DFT results

* rock-salt hafnium nitride (Fm-3m, No. 225): PBEsol elastic tensor component C44 125.9 GPa, Poisson's ratio (Voigt–Reuss–Hill average) 0.254, polycrystalline P-wave velocity 6.085 km/s, polycrystalline shear wave velocity 3.493 km/s, Debye temperature ΘD from the average sound velocity 513.7 K; vs lab value: C44 150 GPa (295 K, neutron scattering), Poisson's ratio 0.25 (cubic), Debye temperature 291 K (NaCl type, 298 K, diffraction, X-ray Debye-Waller factors)